Calculated properties

| Crystal | Space group | System | experiment | Theory | Remark | Result |
|---|---|---|---|---|---|---|
| tetragonal Fr<sub>2</sub>NiO<sub>2</sub> | I4/mmm | Cl replacing O (ClO), 1 in 10 | - | r2SCAN | - | unit cell dimension a 4.544 Å; unit-cell parameter c 14.07 Å; average distance from the dopant site to its nearest neighbor 2.122 Å; volume change per atom 3.973 % |
| La5YO9 | P31m | Sr substituting for La (7-fold site), 1 in 10 | - | PBEsol | doubtful: the moment doesn't fit the electron count, so bands are partly filled on this k-mesh | total spin moment m<sub>s</sub> of the cell 0.750 μ_B; largest on-site spin moment 0.072 μ_B |
| cubic Sc<sub>6</sub>In<sub>2</sub>O | Fm-3m | - | - | HSE06 | doubtful: it includes the strain energy of another functional's geometry | formation energy from the elements -1.0 eV atom⁻¹ |
| hexagonal MnPt<sub>3</sub> | P6<sub>3</sub>/mmc | (0001) face, 4.5 Å film | - | r2SCAN | - | net magnetization 1.3 μB per atom |
| CoGa2Al6 | Immm | - | - | LDA | doubtful: it includes the strain energy of another functional's geometry | formation energy from the elements -0.2 eV atom⁻¹ |
| tetragonal TlCuS | P4/nmm | Pd replacing Cu (PdCu), 1 in 8 | - | LDA | doubtful: it includes the strain energy of another functional's geometry | substitutional energy 0.1 eV |
| α-elemental chromium | - | Lu substitutional (LuCr), 1 in 32 | - | LDA | - | density of states N(E) averaged over approximately E<sub>F</sub> ± 0.4 eV 0.728 states/eV per atom |
| trigonal MnFe<sub>2</sub>Ni | P3m1 | - | - | vdW-DF-cx | - | net magnetization 2.2 μB per atom |
| Ti2FeIr2PdZnGa | I2_12_12_1 | - | - | v2-sregTM | - | net magnetization 0.0 μB per atom |
| tetragonal RhNi<sub>4</sub> | I4/m | (110) face, 4.0 Å film | - | r2SCAN | - | density of states N(E) averaged over approximately E<sub>F</sub> ± 0.2 eV 1.276 states/eV per atom; spin polarisation of the electronic states near the Fermi level -73.70 %; largest on-site spin moment 1.036 μ_B |
| ordered MoSSe<sub>0.5</sub>Te<sub>0.5</sub> | - | As replacing S (AsS) (site 2 of 2) in a sheet, 12.5% As | - | r²SCAN+rVV10 | - | total spin moment m<sub>s</sub> of the cell 1 μ_B; largest on-site spin moment 0.187 μ_B |
| monoclinic beryllium diphosphide | P2<sub>1</sub>/c | neutral Be antisite on the P site (BeP) (site 2 of 4), 24-atom cell | - | r2SCAN | - | average outward relaxation of the first-neighbor shell around the defect 0.144 Å; maximum change in position of a host atom 0.381 Å |
| tetragonal Zr<sub>4</sub>Pd<sub>4</sub>In<sub>2</sub>BiSb | I-4 | - | - | PBE0 | - | computed bandgap 1.2 eV |
| rhombohedral CuInHf<sub>2</sub>O<sub>6</sub> | R3 | neutral Cu vacancy (VCu), 70-atom cell, from the pure elements | - | PET-OMat-S+D3(BJ) (machine-learned potential) | - | formation energy -0.7 eV |
| monoclinic gadolinium orthosilicate | - | - | band gap 5.95 eV | BEEF-vdW | - | computed largest spacing between adjacent energy levels near the Fermi level 3.212 eV; computed energy gap between occupied and unoccupied states 3.212 eV |
| rhombohedral HfNb<sub>3</sub>WC<sub>5</sub> | R3m | neutral C vacancy (VC) (site 4 of 5), 40-atom cell | - | PBEsol | - | density of states N(E) averaged over approximately E<sub>F</sub> ± 0.4 eV 0.336 states/eV per atom |
| Mg5La2Sc | I4/mmm | (100) surface, 12.5 Å film | - | SCAN+rVV10 | - | computed bandgap 0.0 eV |
| Ag2ZnBr4 | P-42m | - | - | GFN1-xTB (tight binding) | - | mean atomic volume 32 A^3/atom |
| monoclinic Rb<sub>2</sub>MnCu<sub>2</sub>Te<sub>4</sub> | C2/m | (001) face, 9.6 Å film | - | PET-OMat-S (machine-learned potential) | - | surface formation energy 0.1 J/m² |
| Heusler MnCo2Si | Fm-3m | Ga substituting for Si, 1 in 8 | - | AM05 | doubtful: it includes the strain energy of another functional's geometry | substitutional energy 0.8 eV |
| monoclinic YPb<sub>2</sub>SbO<sub>6</sub> | C2/m | neutral Y antisite on the Sb site (YSb), 40-atom cell | - | r2SCAN | - | average outward relaxation of the first-neighbor shell around the defect 0.214 Å; maximum change in position of a host atom 0.445 Å |
| monoclinic Sn<sub>4</sub>Si<sub>2</sub>Ge<sub>5</sub>N | Cm | close pair | - | PBEsol | - | density of states N(E) averaged over approximately E<sub>F</sub> ± 0.4 eV 0.177 states/eV per atom |
| trigonal Ti<sub>2</sub>MnTe<sub>6</sub> | P-3m1 | neutral Mn antisite on the Ti site (MnTi), 36-atom cell | - | rVV10 | - | density of states N(E) averaged over approximately E<sub>F</sub> ± 0.4 eV 0.620 states/eV per atom; spin polarisation of the electronic states near the Fermi level -1.21 %; total spin moment m<sub>s</sub> of the cell 14.53 μ_B; largest on-site spin moment 3.212 μ_B |
| tetragonal EuFCl | P4/nmm | (100) face, 6.0 Å film | - | PET-OMat-S (machine-learned potential) | - | surface formation energy 0.4 J/m² |